Q: What does r2SCAN meta-GGA give for the (10-11) surface of Mn3Ge2 [R-3m] (8.4 Å film) (remark: doubtful)?
A: The workfunction is 4.40 eV.

Q: What does BEEF-vdW give for the (1 1 0) pyrite-type SiN$_{2}$ surface (9.4 Å thick film)?
A: The E$_{vac}$ − E$_{CBM}$ is 5.08 eV.

Task: estimate the HSE12s result for the (0001) surface of RhCu2 [P-3m1] (18.8 Å film).
Answer: calculated band gap 0.00 eV

Task: estimate the r2SCAN meta-GGA result for phosphorus-site lead (site 5 of 7) in Ag$_{3}$P$_{11}$ [Cm, No. 8] (1 out of 22).
Answer: substitution energy 0.96 eV

Task: estimate the HSE06 hybrid DFT result for silicon-site sodium in stishovite (SiO$_{2}$) [P4$_{2}$/mnm, No. 136] (x_Na = 25%).
Answer: calculated maximum gap around the Fermi energy 3.769 eV, calculated ε(lowest unoccupied) − ε(highest occupied) 0.000 eV, total magnetic moment per cell 3 μB and maximum local spin moment 0.699 μB
Measurements on undoped SiO2 (P42/mnm) find an optical gap of 8.75 eV (single crystal, 290 K, optical absorption threshold).

Q: What does r2SCAN+D3(BJ) give for a free-standing 2D crystal of HfSSe [C2/c, No. 15] (1-layer) (remark: doubtful)?
A: The average electron effective mass is 0.41 m_e.

Q: What does HLE17 give for the (1 1 1) Ra$_{2}$Si surface [Fm$\bar{3}$m, No. 225] (9.3 Å thick film)?
A: The calculated band gap is 0.15 eV.

Task: estimate the HSE06 hybrid DFT result for Nb5MoSn2 [P-4m2].
Answer: DOS near E$_{F}$ (about ±0.4 eV) 0.801 states/eV per atom

Task: estimate the DFT (PBEsol) result for Ag$_{3}$CuPt$_{8}$ [P$\bar{4}$m2, No. 115].
Answer: ΔE$_{f}$ 0.13 eV atom⁻¹

Q: What does DFT (PBEsol) give for the (11$\bar{2}$0) NiPt$_{2}$Ti$_{3}$Si$_{3}$ surface [P3m1, No. 156] (6.1 Å thick film)?
A: The workfunction is 4.25 eV.

Task: estimate the DFT-LDA result for the (11$\bar{2}$0) Mo$_{2}$VC$_{2}$ surface [R$\bar{3}$m, No. 166] (10.3 Å thick film) (remark: doubtful: it includes the strain energy of another functional's geometry).
Answer: surface energy σ 3.51 J/m^2

Task: estimate the r2SCAN meta-GGA result for Mg3ZnPt6Si2 [R3m].
Answer: ΔE$_{f}$ -0.77 eV atom⁻¹

Task: estimate the EV93 result for CuFeCl3Br [P1].
Answer: maximum local spin moment 3.669 μB

Task: estimate the DFT (PBEsol) result for Ni6CoCu2In6 [R-3].
Answer: ΔE$_{f}$ -0.01 eV atom⁻¹

Task: estimate the r2SCAN-L result for zinc-site gold (site 2 of 2) in ZnHgCdS$_{3}$ [Pmm2, No. 25] (1 out of 4) (remark: doubtful).
Answer: total magnetic moment per cell 0.109 μB and maximum local spin moment 0.026 μB

Q: What does HSEsol give for the (1 1 0) Zn$_{2}$Pt$_{2}$Ti surface [C2/m, No. 12] (9.8 Å thick film)?
A: The workfunction is 4.95 eV.